compound & symmetry & system & theory & remark & result & measured \\
\hline
Tl2CdPbS4 & I-42m & - & DFT-r2SCAN & - & reciprocal of the direction-averaged inverse hole effective mass 0.583 m0; VRH shear modulus G 12.65 GPa; E_VRH 33.22 GPa; elastic modulus C11 47.50 GPa; elastic modulus C12 16.10 GPa & - \\
InAs4Al2N7 & R3m & on the lattice of InGa4Al2N7 & DFT (LDA) & - & near-Fermi-level density of states (DOS, window half-width ≈ 0.4 eV) 0.278 states/eV per atom & - \\
tetragonal Na2TlNbO4 & I-42m, No. 121 & +2% biaxial strain in (110), no Poisson relaxation & DFT-r2SCAN & - & reciprocal of the direction-averaged inverse hole effective mass 2.428 m0; E_strained − E_unstrained 3.447 meV per atom; half-trace of the in-plane stress tensor (compression negative) 1.788 GPa & - \\
trigonal InSbSSe2 & P3m1, No. 156 & under uniaxial strain of +1% in the [11-20] direction, other dimensions fixed & rev-vdW-DF2 & - & computed band-gap energy 0.3 eV & - \\
tetragonal NaAlSiO4 & I-4, No. 82 & - & SevenNet-l3i5 (machine-learned potential) & - & elastic modulus C44 39.01 GPa; Poisson's ratio (Voigt–Reuss–Hill average) 0.244; speed of sound (longitudinal, polycrystalline) 6.491 km/s; transverse sound velocity vt of the polycrystalline aggregate 3.777 km/s; Debye temperature from elastic wave velocities 520.2 K & NaAlSiO4 (nepheline, P63): Poisson's ratio 0.24 (natural mineral, Southeast Tuva) \\
orthorhombic Mo2RhCu5 & Amm2, No. 38 & - & DFT-r2SCAN & - & volume 13 Å^3/atom & - \\
trigonal Au7Si2 & P-3m1, No. 164 & - & DFT-PBEsol & - & volume 17 Å^3/atom & - \\
cubic Nb6WSi & Pm-3, No. 200 & - & DFT-HSE06 & - & ΔHf -0.2 eV per atom & - \\
hexagonal SiHBr3 & P63, No. 173 & P = 4 GPa & rVV10 & - & volume 23 Å^3/atom & - \\
tetragonal Cu4Fe3Ni & P-4m2, No. 115 & - & PBEsol+DMFT & - & long-time d-shell moment in the paramagnet (maximum over sites) 2.258 μ_B; maximum instantaneous local moment of a d shell 2.558 μ_B & - \\
triclinic ordered PdSe0.875S0.125 & P1, No. 1 & P = 4.5 GPa & DFT-PBEsol & doubtful: the average over energy may be far from the value at the Fermi level itself, and can even change the other way & near-Fermi-level density of states (DOS, window half-width ≈ 0.4 eV) 0.325 states/eV per atom & - \\
tetragonal MgBePb2P4 & I-4, No. 82 & - & DFT-r2SCAN & doubtful & CBM effective mass 0.22 m0 & - \\
PdPt3Se8 & R-3 & +0.8% biaxial strain in the (0001) plane & DFT-PBEsol & - & near-Fermi-level density of states (DOS, window half-width ≈ 0.4 eV) 0.593 states/eV per atom; E_strained − E_unstrained 1.162 meV per atom; half-trace of the in-plane stress tensor (compression negative) 1.175 GPa & - \\
α-quartz GeO2 & P3121 & +1.5% uniaxial strain along [1-100] & DFT-PBEsol & - & computed band-gap energy 3.3 eV & unstrained GeO2 (hexagonal, quartz type, P3121): band gap 6.6 eV \\
hexagonal UPtSb & P63/mmc, No. 194 & - & MACE-MPA-0 (machine-learned potential) & without LO-TO splitting & highest phonon wavenumber at q = 0 (without LO–TO splitting) 135 cm^-1 & - \\
triclinic C14H10B2Cl4O4 & P-1, No. 2 & - & r2SCAN+D4 & - & computed band-gap energy 3.0 eV & - \\
GeTiO3 & Amm2 & - & MS2 & - & volume 12 Å^3/atom & - \\
SnPt4S10 & C2/m & at 6 GPa & r2SCAN+D3(BJ) & - & longest S–X distance (X = first-shell neighbor) 2.526 Å; ΔV/V0 -12.70 % & - \\
trigonal CsCaBiBr6 & P-31m, No. 162 & - & WC & - & CBM effective mass 1.25 m0 & - \\
triclinic C10H7F2N3O & P-1, No. 2 & P = 1.5 GPa & HSE06+D3 & - & longest N–X distance (X = first-shell neighbor) 1.432 Å; ΔV/V0 -8.464 % & - \\
tetragonal Re2AlGaSi2 & I-4m2, No. 119 & - & DFT-r2SCAN & - & ΔHf -0.4 eV per atom & - \\
cubic Cs3SO4H & P-43m, No. 215 & - & r2SCAN+rVV10 & - & computed minimum direct energy gap 3.366 eV & - \\
Ca2CoTeO6 & P21/c & spins ferromagnetic & DFT-HSE06 & - & highest spin moment of any atom 2.725 μ_B & Ca2CoTeO6 (P21/c): ordered moment 2.37 μB (for Co, at 2.2 K, by neutron diffraction, on a powder) \\
tetragonal Mo2IrCo & P4/mmm, No. 123 & - & vdW-DF-cx & - & volume 14 Å^3/atom & - \\
orthorhombic ordered Al0.5In0.5 & Fdd2, No. 43 & - & PET-OMAD-S (machine-learned potential) & - & volume 21 Å^3/atom & - \\
triclinic AlGa3TeSeS2 & P1, No. 1 & P1-type order, 50% pairs of dissimilar atoms & DFT (LDA) & doubtful: it includes the strain energy of another functional's geometry & ΔHf -0.6 eV per atom & - \\
trigonal VWS3Se & P3m1, No. 156 & P = 8 GPa & DFT (LDA) & - & magnetic moment per atom 0.0 μ_B/atom & - \\
hexagonal Hf6CoSe2 & P-62m, No. 189 & - & DFT-HSE06 & - & ΔHf -0.6 eV per atom & - \\
rhombohedral CaB2GeO6 & R-3, No. 148 & - & DFT-PBEsol & doubtful & reciprocal of the direction-averaged inverse hole effective mass 3.143 m0 & - \\
orthorhombic Cd4SeTeS2 & Amm2, No. 38 & biaxially strained by -1.6% in the (100) plane & DFT (LDA) & - & E_strained − E_unstrained 3.671 meV per atom; half-trace of the in-plane stress tensor (compression negative) -1.343 GPa & - \\
monoclinic AgS & C2/c, No. 15 & - & DFT-HSE06 & - & computed band-gap energy 0.0 eV & - \\
rhombohedral LaCsSe2 & R-3m, No. 166 & - & PET-OMat-S (machine-learned potential) & - & compression modulus 30 GPa & - \\